Calculated properties

compound  space group  case  functional  remark  result  expt.
ScSb3Se4Te2  Cm  under uniaxial strain of -3% in the [010] direction  r²SCAN+D3(BJ)  -  theoretical minimum direct band gap 0.823 eV  -
BeTe  P42/mnm  -  DFT-PBEsol  -  theoretical minimum direct band gap 2.152 eV  BeTe (zinc blende, F-43m): smallest direct gap = 4.1 eV (300 K, optical reflection)
Zr4AuIn3  P4/mmm  -  rVV10  -  DOS near E_F (about ±0.2 eV) 0.687 states/eV per atom  -
Cd3Zn  Fm-3m  -  DFT-HSE06  -  theoretical band-gap energy 0.00 eV  -
BaVMnP2  I-4m2  -2.25% biaxial strain in the (001) plane  PBEsol+DMFT  -  highest long-lived on-site d-electron moment in the paramagnetic (PM) phase 1.421 μB; largest equal-time local magnetic moment of any d shell 2.365 μB; quasiparticle mass renormalization 2.752  -
Sb2S3  P21/m  -  OFR2  -  theoretical band-gap energy 0.95 eV  Sb2S3 (Pnma): band gap = 1.68 eV
C4H5IN2O  P-1  (010) biaxial strain, ε = -4.5%  r²SCAN+D3(BJ)  -  hole effective mass m_h* harmonically averaged over directions 2.929 m₀; energy relative to the unstrained structure 4.872 meV atom⁻¹; mean in-plane stress (negative in compression) -1.636 GPa  -
TiFe4Zn  F-43m  (110) biaxial strain, ε = +0.8%  mBEEF  doubtful  total magnetic moment per atom 1.07 μB/atom  -
Pb4SnSTe4  I4/mmm  -  DFT (LDA)  -  formation energy from the elements -0.39 eV per atom  -
HfNbMoS6  R3  -  mBEEF  not the ground state  theoretical band-gap energy 0.00 eV  -
ordered Sr0.2Ca0.8Ag  P4/mmm  -  DFT-PBEsol  -  cell volume per atom 25.0 Å3/atom  -
CdMn2O4  Imma  -  DFT-HSE06  -  formation energy from the elements -1.51 eV per atom  -
Zr2NbSe2Te4  P3m1  -  r²SCAN+D3(BJ)  -  theoretical band-gap energy 0.00 eV  -
CoAg  R-3m  at 4 GPa  DFT-PBEsol  -  total magnetic moment per atom 0.84 μB/atom  -
KLa2NbO6  R3  -  DFT-r2SCAN  -  crystallographic density D_x 5.194 g/cm3; mean NN distance 2.132 Å; unit-cell edge length a 6.020 Å; lattice parameter c 15.46 Å; mean distance between the lanthanum site and the 6 closest atoms 2.439 Å  -
Fe2NiB  Pnma  [001]–[100] shear strain: +3%  DFT (LDA)  -  DOS near E_F (about ±0.4 eV) 0.784 states/eV per atom; degree of spin polarisation around E_F -27.61 %; maximum local spin moment 2.071 μB  -
SNF3  Pnma  at 2 GPa  HSE06+BSE  -  ground-state direct-exciton binding energy 2.913 eV; lowest optically allowed excitonic transition energy 3.480 eV; n_BSE(589 nm) 1.625  -
CoPtNi2  I-4m2  -  DFT-r2SCAN  -  cell volume per atom 12.0 Å3/atom  -
ordered Cd0.25Zn0.75O  P-4m2  -  DFT-HSE06  -  theoretical minimum direct band gap 1.812 eV; median optical transition energy 9.290 eV  Cd0.25Zn0.75O (alloy, P63mc): band gap = 2.46 eV (film, near-band-edge luminescence)
FeCoNi2  Pmm2  [001]–[100] shear strain: +1.5%  vdW-DF-C09  -  total magnetic moment per atom 1.36 μB/atom  -
Hf2TiMoO8  C2/m  -  PET-OMat-S (machine-learned potential)  -  minimum optical phonon frequency ω_min at the Γ point (imaginary modes negative) -160.0 cm⁻¹  -
CuB2GeO6  R-3  -  DFT-r2SCAN  -  cell volume per atom 8.7 Å3/atom  -
ordered SnCd3Se3Te0.5S0.5  Imm2  at the lattice parameters of Sn2Ge6Se6TeS  optPBE-vdW  -  theoretical band-gap energy 0.00 eV  -
Fe2Ir5Ni2Si  P4/mmm  -  OFR2  -  formation energy from the elements -0.01 eV per atom  -